Benchmark for GdAl2Si2 (P-3m1)

### Lattice constant c
| source | value | notes |
|---|---|---|
| PBEsol | 6.55 Å | calculated |
| experiment | 6.651 Å | diffraction |

### Volume
| source | value | notes |
|---|---|---|
| PBEsol | 19.81 Å³/atom | calculated |
| r2SCAN | 20.26 Å³/atom | calculated |
| PBE | 20.41 Å³/atom | calculated |
| SevenNet-l3i5 (machine-learned potential) | 20.36 Å³/atom | calculated |
| experiment | 20.26 Å³/atom | diffraction |

### Lattice constant a
| source | value | notes |
|---|---|---|
| PBEsol | 4.179 Å | calculated |
| experiment | 4.194 Å | diffraction |